Computed values

[DFT-LDA] monoclinic CdZnV2O7 in C2: mean atomic volume = 12 Å^3/atom
[DFT-LDA] orthorhombic ordered Sn0.5Ge0.5O in Pmc21: computed VBM–CBM gap = 0.7 eV
[WC] monoclinic Ni3Fe in C2/m: N(E) within ~0.2 eV of EF = 1.168 states/eV per atom, average Fermi velocity = 2.559 10⁵ m/s, spin polarization around the Fermi energy = -71.34 %, maximum site-projected spin moment = 2.614 Bohr magnetons [observed: Ni3Fe (Pm-3m): ordered moment = 2.97 μB (for Fe, neutron diffraction)]
[PET-OMat-S (machine-learned potential)] rhombohedral Ru3Nb2N5 in R-3m (remark: without LO-TO splitting): highest Γ-point phonon frequency = 520 1/cm
[revPBE] ZnMn2Se4 in Fd-3m: net magnetic moment μ = 1.1 μB per atom
[MACE-MPA-0 (machine-learned potential)] Fe3SSe2 in P63/mmc (remark: doubtful: it relaxed to a cell whose proportions differ from the given one's by over 8%): heat of formation = -0.1 eV/atom
[DFT (PBEsol)] CdZn3Te4 in Cm, -1.5% biaxial strain in the (001) plane: computed lowest direct band-gap energy E_dir = 0.968 eV
[PET-OMat-S (machine-learned potential)] monoclinic MoCrAs4 in P2: compression modulus = 115 GPa
[rev-vdW-DF2] PbGeCSe in R3m: N(E) within ~0.2 eV of EF = 0.364 states/eV per atom, average Fermi velocity = 7.626 10⁵ m/s
[PET-OMAD-S (machine-learned potential)] monoclinic ordered PbZnSe1.5Te0.5 in Pm (remark: without LO-TO splitting): highest Γ-point phonon frequency = 209 1/cm
[DFT-LDA] trigonal ordered Ga0.5Al0.5As0.5Sb0.5 in P3m1, at the lattice parameters of GaAlPSb (remark: without LO-TO splitting): highest Γ-point phonon frequency = 356 1/cm
[DFT (r2SCAN)] LuYTa2O8 in C2: polycrystalline shear wave velocity = 3.011 km s⁻¹, Debye temperature ΘD from the average sound velocity = 436.7 K
[DFT (PBE)] MnFePtNi in P4mm (remark: not the ground state): N(E) within ~0.2 eV of EF = 1.228 states/eV per atom, average Fermi velocity = 2.266 10⁵ m/s, spin polarization around the Fermi energy = -73.86 %, maximum site-projected spin moment = 3.582 Bohr magnetons
[DFT (r2SCAN)] monoclinic ordered GeS0.25Se1.75 in C2: average electron effective mass = 1.14 m₀
[DFT-LDA] dreyerite (bismuth vanadate), uniaxial strain ε = -2.4% along [110]: average electron effective mass = 1.07 m₀
[DFT (PBEsol)] monoclinic ordered Hf0.5Ti0.5O2 in Cm (remark: doubtful: it includes the strain energy of another functional's geometry): configurational energy relative to the ordered C2/m structure containing 25% unlike pairs = -7.996 meV atom⁻¹